Formula, Symmetry, Theory, Remark, Result, experiment
Li3MgNi4O8, #166, r2SCAN meta-GGA, -, largest atomic magnetic moment 1.65 Bohr magnetons; spontaneous magnetization 0.43 T; absolute DOS spin polarization at EF 100 %; energy of the lowest non-ferromagnetic order relative to the ferromagnetic state 5 meV per magnetic atom, -
Co3Be2B, #63, r2SCAN meta-GGA, the magnetic order is undecided, largest atomic magnetic moment 1.78 Bohr magnetons; spontaneous magnetization 0.53 T; absolute DOS spin polarization at EF 12 %; energy of the lowest non-ferromagnetic order relative to the ferromagnetic state 2 meV per magnetic atom, -
CrCoSi2, P21, r2SCAN meta-GGA, -, largest atomic magnetic moment 0.75 Bohr magnetons; spontaneous magnetization 0.21 T; absolute DOS spin polarization at EF 38 %; energy of the lowest non-ferromagnetic order relative to the ferromagnetic state 11 meV per magnetic atom, -
GeV4Se8, #119, r2SCAN meta-GGA, -, largest atomic magnetic moment 1.78 Bohr magnetons; spontaneous magnetization 0.32 T; absolute DOS spin polarization at EF 84 %; energy of the lowest non-ferromagnetic order relative to the ferromagnetic state 44 meV per magnetic atom, -
Mg2Co2In, P4/mbm, r2SCAN meta-GGA, -, largest atomic magnetic moment 1.51 Bohr magnetons; spontaneous magnetization 0.00 T, -
EuAl2S4, Fddd, r2SCAN meta-GGA, the magnetic order is undecided, largest atomic magnetic moment 6.88 Bohr magnetons; spontaneous magnetization 0.51 T, -
Fe13Ge2, #12, r2SCAN meta-GGA, -, largest atomic magnetic moment 2.78 Bohr magnetons; spontaneous magnetization 2.18 T; absolute DOS spin polarization at EF 27 %; energy of the lowest non-ferromagnetic order relative to the ferromagnetic state 75 meV per magnetic atom, -
Cu4NiS4, #121, r2SCAN meta-GGA, -, largest atomic magnetic moment 0.83 Bohr magnetons; spontaneous magnetization 0.00 T; absolute DOS spin polarization at EF 0.00 %; energy of the lowest non-ferromagnetic order relative to the ferromagnetic state -19 meV per magnetic atom, -
Mn3Ga2O8, #12, r2SCAN+U, -, largest atomic magnetic moment 3.32 Bohr magnetons; spontaneous magnetization 0.00 T; energy of the lowest non-ferromagnetic order relative to the ferromagnetic state -19 meV per magnetic atom, -
Co2HfGa, Fm-3m, r2SCAN meta-GGA, -, largest atomic magnetic moment 1.22 Bohr magnetons; spontaneous magnetization 0.00 T; absolute DOS spin polarization at EF 0.00 %; energy of the lowest non-ferromagnetic order relative to the ferromagnetic state -58 meV per magnetic atom, saturation moment per atom = 0.15 μB
BaVTeO6, P-31c, r2SCAN+rVV10, -, largest atomic magnetic moment 0.77 Bohr magnetons; spontaneous magnetization 0.00 T; energy of the lowest non-ferromagnetic order relative to the ferromagnetic state -10 meV per magnetic atom, -
Tm6CoBi2, #189, r2SCAN meta-GGA, 4f moments left out, largest atomic magnetic moment 1.20 Bohr magnetons; spontaneous magnetization 0.15 T; absolute DOS spin polarization at EF 44 %; energy of the lowest non-ferromagnetic order relative to the ferromagnetic state 71 meV per magnetic atom, -
Co5Ge, #65, r2SCAN meta-GGA, -, largest atomic magnetic moment 1.82 Bohr magnetons; spontaneous magnetization 1.46 T; absolute DOS spin polarization at EF 44 %; energy of the lowest non-ferromagnetic order relative to the ferromagnetic state 117 meV per magnetic atom, -
FeGa, #123, r2SCAN meta-GGA, -, largest atomic magnetic moment 2.60 Bohr magnetons; spontaneous magnetization 0.00 T; absolute DOS spin polarization at EF 0.00 %; energy of the lowest non-ferromagnetic order relative to the ferromagnetic state -158 meV per magnetic atom, -
Ti2V4O9, #165, r2SCAN+U, -, largest atomic magnetic moment 1.85 Bohr magnetons; spontaneous magnetization 0.00 T; energy of the lowest non-ferromagnetic order relative to the ferromagnetic state -83 meV per magnetic atom, -
LuFe4Al8, #139, r2SCAN meta-GGA, -, largest atomic magnetic moment 1.95 Bohr magnetons; spontaneous magnetization 0.43 T; absolute DOS spin polarization at EF 45 %; energy of the lowest non-ferromagnetic order relative to the ferromagnetic state 5 meV per magnetic atom, ordered moment = 1.3 μB (for Fe)